DFT results

chalcopyrite ZnSnAs2 (I-42d), -1.6% strain applied along the [001] axis by HSE06 hybrid DFT -> unit-cell edge length a 5.916 angstrom, c-axis lattice parameter 11.60 angstrom, ρ_calc 5.462 g/cm^3, avg. NN distance rNN 2.514 angstrom, d_min(As–first shell) 2.481 angstrom, first-shell As bond distance (max.) 2.613 angstrom [measured: unstrained ZnSnAs2 (I-42d): a = 5.851, c = 11.703 Å (experimental value quoted from earlier work); unstrained ZnSnAs2 (chalcopyrite, I-42d): density 5.53 g/cm³ (pycnometric)]
GaGe2Sb (I-42d) by r2SCAN meta-GGA -> unit-cell edge length a 5.918 angstrom, c-axis lattice parameter 11.89 angstrom, ρ_calc 5.371 g/cm^3, avg. NN distance rNN 2.520 angstrom